DFT results

CaCo₂Si₂ (space group #139), uniaxial strain ε = +3% along [110]
functional: MACE-MPA-0 (machine-learned potential)
mean atomic volume: 15.3 Å³ per atom

Mg3WN3 (space group Cmcm)
functional: HSE12s
mean atomic volume: 11.3 Å³ per atom

SrZrCu₂Zn₂ (space group #164)
functional: HSE
mean atomic volume: 20.4 Å³ per atom

PbGe₈Si₃ (space group #156)
functional: DFT-LDA
mean atomic volume: 23.1 Å³ per atom

MgCdSc₈Zr₂ (space group #139), (110) in-plane biaxial strain of +0.8%
functional: r2SCAN+D3(BJ)
mean atomic volume: 23.5 Å³ per atom

SnGeSe₄ (space group #5)
functional: GGA-PBEsol
mean atomic volume: 28.7 Å³ per atom

TaNbVW (space group #216)
functional: mBEEF
mean atomic volume: 15.7 Å³ per atom

CdZn₃Te₄ (space group #160), uniaxial strain ε = +1.5% along [11-20]
functional: SevenNet-l3i5 (machine-learned potential)
mean atomic volume: 31.4 Å³ per atom

In4Ga2As3Sb3 (space group P3m1)
functional: rev-vdW-DF2
mean atomic volume: 31.2 Å³ per atom

PbSn₃Te₃Se (space group #38)
functional: SG4
mean atomic volume: 30.0 Å³ per atom

Ag₂MnPbTe₄ (space group #121)
functional: GGA-PBEsol
mean atomic volume: 31.9 Å³ per atom

CaMgCd2O4 (space group Cmmm)
functional: GGA-PBEsol
mean atomic volume: 12.3 Å³ per atom

Y₄AsP₂Se (space group #10), (001) in-plane biaxial strain of +1.5%
functional: GGA-PBEsol
mean atomic volume: 23.1 Å³ per atom

CuNbO₃ (space group #12)
functional: r²SCAN
mean atomic volume: 13.8 Å³ per atom
observed: volume = 13.54 Å³/atom (diffraction)

CaMgAsH (space group #129)
functional: PET-OMAD-S (machine-learned potential)
mean atomic volume: 17.7 Å³ per atom

SbPO4 (space group Cmcm)
functional: HSE
mean atomic volume: 14.0 Å³ per atom

wurtzite GaAs (space group #186), (11-20) in-plane biaxial strain of +3%
functional: r²SCAN
mean atomic volume: 23.8 Å³ per atom
observed: unstrained GaAs (F-43m): volume = 22.59 Å³/atom (diffraction)

Na₆In₂As₃P (space group #8)
functional: DFT-LDA
mean atomic volume: 23.9 Å³ per atom

BaSrCu4O4 (space group I-4m2)
functional: rigid-ion Morse (force field)
remark: doubtful: it relaxed to a cell whose proportions differ from the given one's by over 8%
mean atomic volume: 14.9 Å³ per atom

NbAuAl (space group #194)
functional: SevenNet-l3i5 (machine-learned potential)
mean atomic volume: 16.9 Å³ per atom

Ac2O3 (space group P-3m1), at 8 GPa
functional: GGA-PBEsol
mean atomic volume: 16.6 Å³ per atom
observed: Ac2O3 (P-3m1) at ambient pressure: volume = 18.16 Å³/atom (diffraction)

Cu₂InGaSe₄ (space group #121)
functional: r²SCAN
mean atomic volume: 23.1 Å³ per atom

Li₆BiSb (space group #123)
functional: r²SCAN
mean atomic volume: 18.0 Å³ per atom

Hf₄InPtN₂ (space group #187)
functional: PET-OMat-S (machine-learned potential)
mean atomic volume: 16.1 Å³ per atom